Simulation summary

At the r2SCAN level, wurtzite GaN [P63mc] (-2.4% uniaxial strain along [1-100]) shows a lowest ω_opt(Γ) (< 0 if imaginary) of 139.0 1/cm, a mean κ_lat (T = 300 K) of 248.0 W m⁻¹ K⁻¹, an in-plane (⊥ c) lattice thermal conductivity at 300 K of 248.9 W m⁻¹ K⁻¹, a lattice thermal conductivity κL along c at 300 K of 246.3 W m⁻¹ K⁻¹ and an average κL at 300 K (isotopically pure) of 341.8 W m⁻¹ K⁻¹. In experiments on GaN (P63mc), the thermal conductivity is 2 W/(cm K) (single crystal, 1e+18 carriers per cm³, in the basal plane, 298 K, n-type, laser flash). In experiments on unstrained GaN (P63mc), the thermal conductivity is 220 W/(m K) and the thermal conductivity is 200 W/(m K) (along c).
According to HSE06, TiPd [P4/nmm, No. 129] has a lowest ω_opt(Γ) (< 0 if imaginary) of 122.2 1/cm.
At the r2SCAN level, CaRhGa [P4/nmm] shows a lowest ω_opt(Γ) (< 0 if imaginary) of 122.1 1/cm.
At the PET-MAD-S 1.6 (machine-learned potential) level, IrAg2CuAl4 [P3m1] (+1.6% uniaxial strain along [11-20]) shows a lowest ω_opt(Γ) (< 0 if imaginary) of 41.55 1/cm.
According to PBEsol, Sc4NSe3 [Cmmm, No. 65] has a lowest ω_opt(Γ) (< 0 if imaginary) of 107.6 1/cm, a λe-ph of 0.294 and an electron mean free path (EMFP) at 300 K of 5.388 nm.
At the PBEsol level, ZnAlSbTe [R3m, No. 160] shows a lowest ω_opt(Γ) (< 0 if imaginary) of 43.79 1/cm.
At the HSE06 level, Y2In2GaN5 [R-3m] (-1.5% biaxial strain in the (10-10) plane) shows a lowest ω_opt(Γ) (< 0 if imaginary) of 36.75 1/cm.
According to PBEsol, NaFeO3 [R-3] has a lowest ω_opt(Γ) (< 0 if imaginary) of 182.9 1/cm.
According to r2SCAN, Hf2ZnN [R-3m, No. 166] ((0001) in-plane biaxial strain of +2.4%) has a lowest ω_opt(Γ) (< 0 if imaginary) of 109.9 1/cm.
At the LDA level, zinc-blende AlP [F-43m] (+3.6% uniaxial strain along [111]) shows a lowest ω_opt(Γ) (< 0 if imaginary) of 420.2 1/cm, a mean clamped-ion dielectric constant of 8.410, a n_avg (long-wavelength limit, mean over directions) of 2.900 and a birefringence Δn (ne − no) of 0.054. Experiment gives unstrained AlP (F-43m) an electronic permittivity of 7.54 and a refractive index of 3.03 (near the band-gap wavelength).
At the LDA level, PbBrI [R-3m, No. 166] shows a lowest ω_opt(Γ) (< 0 if imaginary) of 18.38 1/cm.
According to EAM (force field), CoNiFe [Imm2] has a lowest ω_opt(Γ) (< 0 if imaginary) of 155.1 1/cm.
According to HSE06, AuGaSe2O8 [C2/m] has a lowest ω_opt(Γ) (< 0 if imaginary) of -83.41 1/cm.
According to r2SCAN+D3(BJ)-ATM, CsRbK2I4 [P2/m, No. 10] has a lowest ω_opt(Γ) (< 0 if imaginary) of 24.73 1/cm, a mean clamped-ion dielectric constant of 2.727 and a n_avg (long-wavelength limit, mean over directions) of 1.651.
At the MACE-MPA-0 (machine-learned potential) level, Y3LuB4 [Cm, No. 8] ((001) in-plane biaxial strain of +1.6%) shows a lowest ω_opt(Γ) (< 0 if imaginary) of 79.41 1/cm.
At the PBEsol level, TiMo5Ir2 [P-4m2] shows a lowest ω_opt(Γ) (< 0 if imaginary) of 83.20 1/cm.